Ba2ZrSe2S2 in I4/mmm / DFT-HSE06 / computed band gap: 1.2 eV
neodymium nickel germanide (NdNiGe) in Pnma / DFT-PBEsol (remark: 4f levels left out) / computed band gap: 0.0 eV
strontium palladium oxide (SrPdO3) in Pnma / DFT-HSE06 / computed band gap: 3.2 eV
Bi3Se2S2 in R-3m, without spin polarization / r2SCAN+rVV10 / computed band gap: 0.0 eV
trirutile Bi2MgO6 / r2SCANh / computed band gap: 1.0 eV; vs expt.: optical gap = 1.8 eV (at an unstated temperature, on a degenerate n-type polycrystal)
magnesium gallium selenide (MgGa2Se4) in Pnnm / G0W0 with spin-orbit coupling / computed band gap: 2.8 eV; vs expt.: MgGa2Se4 (defect chalcopyrite-like, tetragonal, I-4): band gap = 2.96 eV (powder, 300 K, UV-Vis-NIR diffuse reflectance)
Zn4Al2SbAsSe4 in C2 / G0W0 with spin-orbit coupling / computed band gap: 2.0 eV
Li2Ba2Sr2Sc2HfO8Te2 in I4/mmm / DFT-HSE06 / computed band gap: 3.3 eV
barium cadmium hafnium oxide (Ba2CdHfO5) in Ima2 / DFT-HSE06 / computed band gap: 3.3 eV
InVO2F4 in P-1 / DFT-HSE06 / computed band gap: 4.4 eV
manganese arsenide (MnAs2) in Pa-3 / DFT-r2SCAN / computed band gap: 0.0 eV
strontium lanthanum oxide (SrLa2O4) in Pnma / DFT-HSE06 / computed band gap: 4.7 eV